Calculated properties

crystal & space group & case & method & remark & result & experiment \\
\hline
TlPbI₃ & No. 221 & - & PET-MAD-S 1.6 (machine-learned potential) & - & bulk modulus 17 GPa & - \\
GaSBr & No. 59 & - & rev-vdW-DF2 & - & density 4.361 g/cm³; mean distance to the nearest neighbour 2.460 Å; lattice constant a 3.554 Å; lattice constant b 5.086 Å; lattice constant c 7.656 Å; mean distance from the Ga site to its 6 nearest neighbours 2.508 Å & - \\
Cd₂TeSe & No. 115 & -3% biaxial strain in the (001) plane & HSE06 hybrid DFT & - & computed smallest direct gap 1.202 eV & - \\
PbAl₂ZrO₆ & No. 123 & - & PBE0@PBE & - & computed band gap 3.96 eV & - \\
RuNi₂Ga & No. 225 & at 8 GPa & GGA-PBE & - & lattice constant a 5.783 Å; density 9.896 g/cm³; mean distance to the nearest neighbour 2.504 Å; shortest distance from Ga to its first shell of neighbours 2.504 Å; longest distance from Ga to its first shell of neighbours 2.504 Å; change in volume -3.811 % & - \\
vacancy-ordered double perovskite Rb₂SnCl₆ & - & - & SevenNet-l3i5+D3(BJ) (machine-learned potential) & - & volume 28.9 Å³/atom & volume = 28.94 Å³/atom (diffraction) \\
MgGe₂TiTe₅ & No. 156 & +2.25% shear strain between [1-100] and [0001] & DFT-LDA & - & density of states within about 0.2 eV of the Fermi level 0.434 states/eV per atom; largest spin moment on one atom 0.008 μB; energy relative to the unstrained cell 0.472 meV/atom; shear stress 0.232 GPa & - \\
Ta₂Ag & No. 140 & - & MS2 & doubtful: it includes the strain energy of another functional's geometry & formation energy 0.51 eV/atom & - \\
CdIn₂HfO₆ & No. 187 & - & SevenNet-l3i5 (machine-learned potential) & - & volume 14.3 Å³/atom & - \\
In₄PAs₂Sb & No. 160 & - & PET-MAD-S 1.6 (machine-learned potential) & - & bulk modulus 54 GPa & - \\
HfZrO₄ & No. 11 & - & GGA-PBE & - & mean electron effective mass 0.90 m_e & - \\
ThRu₂Sn₂ & No. 139 & - & GGA-PBEsol & without LO-TO splitting & highest zone-center phonon frequency 263 cm-1 & - \\
SnGeSi₂O₈ & No. 35 & - & MACE-MPA-0+D3(BJ) (machine-learned potential) & - & volume 9.4 Å³/atom & - \\
Ruddlesden–Popper Sr3Ti2O7 & I4/mmm & - & GGA-PBE & - & computed band gap 1.88 eV & band gap = 3.44 eV (powder, 295 K, diffuse reflectance) \\
CdZnW₂O₈ & No. 3 & +1% uniaxial strain along [010] & GGA-PBEsol & - & hole mass (harmonic mean over directions) 1.056 m_e; energy relative to the unstrained cell 0.309 meV/atom; uniaxial stress, positive in tension 1.032 GPa & - \\
Zr₄GaAlC₂ & No. 187 & - & SevenNet-0 (machine-learned potential) & - & lowest optical phonon at the zone centre (negative if imaginary) 48.86 cm⁻¹ & - \\
half-Heusler ThNiSn & - & - & SCAN & - & hole mass (harmonic mean over directions) 0.344 m_e & - \\
SnBi & No. 119 & +3.6% biaxial strain in the (100) plane, other dimensions held & GGA-PBEsol & - & lowest optical phonon at the zone centre (negative if imaginary) 37.56 cm⁻¹ & - \\
SnPb₅Si₂ & No. 156 & - & r2SCAN meta-GGA & - & density of states within about 0.2 eV of the Fermi level 0.186 states/eV per atom & - \\
CuMnO₂ & No. 2 & - & GGA-PBEsol & - & computed band gap 0.61 eV & - \\
Mg2Mn3O5 & C2/m & - & r2SCAN meta-GGA & - & net magnetic moment 0.00 μB/atom & - \\
ZrWMo₂N₄ & No. 10 & - & GGA-PBE & - & density of states within about 0.2 eV of the Fermi level 0.448 states/eV per atom & - \\
NiCrO₄ & No. 63 & +1% uniaxial strain along [100], other dimensions held & r2SCAN meta-GGA & - & net magnetic moment 0.33 μB/atom & - \\
CaSrTi2O6 & Amm2 & -3% biaxial strain in the (001) plane, other dimensions held & r2SCAN meta-GGA & - & hole mass (harmonic mean over directions) 1.180 m_e; mean in-plane stress, positive in tension -15.28 GPa & - \\
NbOBrI & - & two-dimensional crystal, +1.5% biaxial strain in its plane & GGA-PBE & - & electron affinity 4.27 eV & - \\
BaNbMnAs₂ & No. 119 & - & GGA-PBE & doubtful: it includes the strain energy of another functional's geometry & formation energy -0.66 eV/atom & - \\
CdZn₂Al₂O₆ & No. 160 & - & MACE-MPA-0+D3(BJ) (machine-learned potential) & - & shear modulus (Hill average) 41.71 GPa; Young's modulus (Hill average) 115.0 GPa; elastic constant C11 206.8 GPa; elastic constant C12 132.7 GPa; elastic constant C13 109.5 GPa; elastic constant C33 318.1 GPa & - \\
SnP₂ & No. 205 & - & GGA-PBEsol & - & density 4.811 g/cm³; mean distance to the nearest neighbour 2.320 Å; lattice constant a 6.294 Å; mean distance from the Sn site to its 6 nearest neighbours 2.676 Å & - \\
Mg₂PbZrO₆ & No. 225 & - & GGA-PBEsol & - & formation energy -1.76 eV/atom & - \\
CsGaS₂-mC16 & No. 15 & -1.2% biaxial strain in the (001) plane & GGA-PBE & - & computed band gap 3.04 eV & - \\
Ba₂SrTi₃O₉ & No. 99 & +0.8% biaxial strain in the (001) plane & PET-MAD-S 1.6 (machine-learned potential) & - & energy relative to the unstrained cell 1.527 meV/atom; mean in-plane stress, positive in tension 2.417 GPa & - \\
CuAu-ordered Ga₂SbAs & - & - & GGA-PBEsol & - & volume 25.7 Å³/atom & - \\